HfTiCN [Pm], 2 + 2 superlattice by DFT-PBE => volume 11.1 Å3/atom
trigonal Al2NP [P3m1] by DFT-PBE => volume 15.2 Å3/atom
trigonal ordered NbS1.5Te0.5 [P3m1] by rev-vdW-DF2 => theoretical electronic band gap 0.00 eV
BiInSeTe2, nanosheet, 2L, parallel, top-layer Te over bottom-layer Se by DFT (LDA) => theoretical electronic band gap 0.31 eV
tetragonal Ni4Co [I4/m] by DFT-PBEsol => volume 10.4 Å3/atom
tetragonal TiRu2Al [P4/mmm] by revPBE (remark: doubtful: it includes the strain energy of another functional's geometry) => formation enthalpy -0.71 eV atom⁻¹
1T-SnSSe by WC => theoretical electronic band gap 0.66 eV [experimental value: SnSSe (alloy, P-3m1): band gap = 1.59 eV (nanostructure, diffuse reflectance)]
CdHgS2 [P3m1], 4 + 4 superlattice by CHGNet 0.3.0 (machine-learned potential) => volume 26.6 Å3/atom
GaSe, nanosheet, double layer, interlayer rotation 180°, Se at the Ga top site by LDA (VWN) => theoretical direct band gap 1.394 eV
monoclinic GaAlAsP [Pc], superlattice period 2 + 2 by DFT-PBEsol => avg. distance from As to its 4 NNs 2.446 Å, avg. distance from P to its 4 NNs 2.369 Å
trigonal In3GaTeSeS2 [P3m1], superlattice period 1 + 1 by SCAN (remark: doubtful: it includes the strain energy of another functional's geometry) => formation enthalpy -0.60 eV atom⁻¹
ordered GaTe0.5Se0.5, nanosheet by rev-vdW-DF2 (remark: doubtful) => conduction band minimum below the vacuum level 4.48 eV